## monoclinic Ag7Cu3 (C2/m, No. 12)
r2SCAN meta-GGA results
lattice constant a: 9.587 Å
lattice constant b: 2.883 Å
lattice constant c: 11.36 Å
density: 10.10 g/cm³
mean distance to the nearest neighbour: 2.681 Å
β of the conventional cell: 97.56 °

## GeSiC (I-4m2), +1.5% biaxial strain in the (001) plane
r2SCAN meta-GGA results
lattice constant a: 3.433 Å
lattice constant c: 14.52 Å
density: 4.375 g/cm³
mean distance to the nearest neighbour: 2.049 Å
shortest distance from C to its first shell of neighbours: 1.991 Å
longest distance from C to its first shell of neighbours: 2.044 Å

## orthorhombic LaNiSn2 (Cmcm, No. 63), (001)-plane biaxial strain: -0.8%
r2SCAN meta-GGA results
lattice constant a: 4.494 Å
lattice constant b: 18.15 Å
lattice constant c: 4.576 Å
density: 7.740 g/cm³
mean distance to the nearest neighbour: 2.723 Å
shortest distance from Ni to its first shell of neighbours: 2.470 Å

## C14H12O8S4 (P-1), +2.4% uniaxial strain along [100]
r2SCAN+D3(BJ) results
lattice constant a: 7.023 Å
lattice constant b: 7.690 Å
lattice constant c: 8.351 Å
density: 1.715 g/cm³
mean distance to the nearest neighbour: 1.249 Å
shortest distance from H to its first shell of neighbours: 1.086 Å
experiment: C14H12O8S4 (P-1): a = 6.867, b = 7.878, c = 8.434 Å (single crystal, 100 K, single-crystal X-ray diffraction, on the paper's own axes)

## tetragonal Pt4Co4Ga (I4/mmm, No. 139)
DFT (PBEsol) results
lattice constant a: 7.928 Å
lattice constant c: 3.722 Å
density: 15.41 g/cm³
mean distance to the nearest neighbour: 2.537 Å

## 2H-YCuO2 (P63/mmc), -3% biaxial strain in the (0001) plane
HSE06 hybrid DFT results
lattice constant a: 3.417 Å
lattice constant c: 11.62 Å
density: 5.216 g/cm³
mean distance to the nearest neighbour: 1.933 Å
shortest distance from Cu to its first shell of neighbours: 1.829 Å
longest distance from Cu to its first shell of neighbours: 1.829 Å
experiment: unstrained YCuO2 (P63/mmc): a = 3.522, c = 11.42 Å (powder)

## GeH3BCl5NSi (P21/m), at 3 GPa
HSE06+D3 results
lattice constant a: 7.121 Å
lattice constant b: 6.519 Å
lattice constant c: 8.839 Å
density: 2.477 g/cm³
mean distance to the nearest neighbour: 1.675 Å
shortest distance from Si to its first shell of neighbours: 1.698 Å

## tetragonal BaSrTi2Sn4O12 (I4mm, No. 107)
DFT (PBEsol) results
lattice constant a: 5.630 Å
lattice constant c: 16.41 Å
density: 6.307 g/cm³
mean distance to the nearest neighbour: 2.088 Å
shortest distance from Ba to its first shell of neighbours: 2.693 Å
longest distance from Ba to its first shell of neighbours: 2.963 Å

## monoclinic BaSnCuSe3 (P2_1/m, No. 11), (010)-plane biaxial strain: +1%
r2SCAN meta-GGA results
lattice constant a: 8.998 Å
lattice constant b: 4.165 Å
lattice constant c: 9.165 Å
density: 5.592 g/cm³
mean distance to the nearest neighbour: 2.726 Å
shortest distance from Se to its first shell of neighbours: 2.430 Å

## Au2GaSn2 (Cmc21), +2.4% uniaxial strain along [010]
r2SCAN meta-GGA results
lattice constant a: 4.269 Å
lattice constant b: 13.33 Å
lattice constant c: 8.507 Å
density: 9.616 g/cm³
mean distance to the nearest neighbour: 2.685 Å
shortest distance from Ga to its first shell of neighbours: 2.626 Å

## tetragonal V2B (I4/mcm, No. 140), at 5 GPa
r2SCAN meta-GGA results
lattice constant a: 5.300 Å
lattice constant c: 4.373 Å
density: 6.094 g/cm³
mean distance to the nearest neighbour: 2.237 Å
shortest distance from V to its first shell of neighbours: 2.262 Å
longest distance from V to its first shell of neighbours: 2.801 Å

## 1T''-vanadium ditelluride
rev-vdW-DF2 results
lattice constant a: 14.30 Å
lattice constant b: 3.570 Å
lattice constant c: 9.121 Å
density: 7.005 g/cm³
mean distance to the nearest neighbour: 2.630 Å
β of the conventional cell: 110.7 °

## triclinic C20H16 (P-1, No. 2)
HSE06+D3 results
lattice constant a: 7.625 Å
lattice constant b: 7.746 Å
lattice constant c: 12.32 Å
density: 1.287 g/cm³
mean distance to the nearest neighbour: 1.142 Å
shortest distance from C to its first shell of neighbours: 1.064 Å
experiment: a = 7.632, b = 7.818, c = 12.445 Å (single crystal, 143 K, single-crystal X-ray diffraction, on the paper's own axes)

## hexagonal Sc3RuIr2Ga3 (P-62m, No. 189)
r2SCAN meta-GGA results
lattice constant a: 7.327 Å
lattice constant c: 3.204 Å
density: 9.248 g/cm³
mean distance to the nearest neighbour: 2.669 Å

## orthorhombic MgPb3Se2Te2 (Cmmm, No. 65)
r2SCAN meta-GGA results
lattice constant a: 8.780 Å
lattice constant b: 12.59 Å
lattice constant c: 4.363 Å
density: 7.293 g/cm³
mean distance to the nearest neighbour: 3.050 Å

## trigonal Sc6SeTe8 (P3m1, No. 156), (0001)-plane biaxial strain: -1%
r2SCAN+rVV10 results
lattice constant a: 4.064 Å
lattice constant c: 30.50 Å
density: 5.211 g/cm³
mean distance to the nearest neighbour: 2.841 Å
shortest distance from Sc to its first shell of neighbours: 2.639 Å
longest distance from Sc to its first shell of neighbours: 3.035 Å

## monoclinic gold(III) chloride (P2_1/c, No. 14), ε_[100] = -0.5%, uniaxial
HSE06+D3 results
lattice constant a: 6.677 Å
lattice constant b: 11.19 Å
lattice constant c: 6.704 Å
density: 4.438 g/cm³
mean distance to the nearest neighbour: 2.267 Å
shortest distance from Cl to its first shell of neighbours: 2.241 Å
experiment: AuCl3 (P21/c): a = 6.57, b = 11.04, c = 6.44 Å (X-ray cell quoted from Acta Cryst. 11, on the paper's own axes); unstrained AuCl3 (P21/c): density 4.67 g/cm³

## Cr3Al4 (I4/mmm), -1.6% biaxial strain in the (001) plane
DFT (PBEsol) results
lattice constant a: 2.943 Å
lattice constant c: 21.09 Å
density: 4.798 g/cm³
mean distance to the nearest neighbour: 2.501 Å
shortest distance from Cr to its first shell of neighbours: 2.407 Å
longest distance from Cr to its first shell of neighbours: 2.667 Å

## TiNb3S4Se4 (P3m1), at 6 GPa
r2SCAN+D3(BJ) results
lattice constant a: 3.341 Å
lattice constant c: 23.47 Å
density: 5.641 g/cm³
mean distance to the nearest neighbour: 2.478 Å
shortest distance from Ti to its first shell of neighbours: 2.387 Å
longest distance from Ti to its first shell of neighbours: 2.540 Å

## tetragonal Zn4O3S (I-42m, No. 121)
DFT (PBEsol) results
lattice constant a: 4.779 Å
lattice constant c: 9.382 Å
density: 5.294 g/cm³
mean distance to the nearest neighbour: 2.023 Å

## orthorhombic Ca4Ir2PdPtN4 (Fmmm, No. 69)
r2SCAN meta-GGA results
lattice constant a: 7.429 Å
lattice constant b: 7.619 Å
lattice constant c: 14.24 Å
density: 7.434 g/cm³
mean distance to the nearest neighbour: 2.110 Å

## MgRuCo2C (P4/mmm), +1.5% biaxial strain in the (001) plane
DFT (PBEsol) results
lattice constant a: 3.832 Å
lattice constant c: 3.949 Å
density: 7.311 g/cm³
mean distance to the nearest neighbour: 2.086 Å
shortest distance from Ru to its first shell of neighbours: 1.975 Å
longest distance from Ru to its first shell of neighbours: 1.975 Å

## tetragonal BaPbTiNbO6 (I4/mmm, No. 139), at 1.5 GPa
r2SCAN meta-GGA results
lattice constant a: 5.682 Å
lattice constant c: 16.07 Å
density: 7.441 g/cm³
mean distance to the nearest neighbour: 2.154 Å
shortest distance from O to its first shell of neighbours: 1.998 Å
longest distance from O to its first shell of neighbours: 2.020 Å

## orthorhombic MnO3Cl (Cmc2_1, No. 36)
HSE06+D3 results
lattice constant a: 7.304 Å
lattice constant b: 10.30 Å
lattice constant c: 5.119 Å
density: 2.388 g/cm³
mean distance to the nearest neighbour: 1.657 Å
shortest distance from Cl to its first shell of neighbours: 2.080 Å
experiment: a = 7.154, b = 10.083, c = 5.009 Å (single crystal, single-crystal X-ray diffraction, on the paper's own axes)